Simulation summary

[PBE] tetragonal YLuAl2O6 (I-42m) (remark: without LO-TO splitting): highest optical phonon frequency at Γ = 780 cm⁻¹
[PBEsol] hexagonal Zr2AgC (P63/mmc), +1% biaxial strain in the (0001) plane: theoretical bandgap energy = 0.0 eV
[SCAN] tetragonal NiPd (P4mm): theoretical bandgap energy = 0.0 eV
[PBEsol] fluorite-type CoSi2 (Fm-3m), -1% biaxial strain in the (001) plane: D(E) averaged from about 0.2 eV below to about 0.2 eV above E_F = 0.338 states/eV per atom, mean carrier speed at the Fermi energy = 7.534 10⁵ m/s, E_strain = 1.824 meV per atom, mean biaxial stress (tension positive) = -2.288 GPa
[LDA] cinnabar HgTe, at 2 GPa: volume = 27 Å³/atom [experiment: HgTe (F-43m) at ambient pressure: volume = 33.85 Å³/atom (diffraction)]
[PBE] monoclinic ordered CrHf0.5Ti0.5N2 (P2/m), +2.4% shear strain between [100] and [010]: ⟨d_NN⟩ = 2.102 Å, shortest Hf nearest-neighbour distance = 2.175 Å, longest Hf bond length in the first coordination shell = 2.198 Å
[SevenNet-l3i5 (machine-learned potential)] B2 ZnPd: volume = 14 Å³/atom [experiment: ZnPd (P4/mmm): volume = 14.06 Å³/atom (diffraction)]
[MACE-MPA-0 (machine-learned potential)] L21 MnNi2Si: lowest zone-centre optic mode frequency (negative when imaginary) = 187.1 cm⁻¹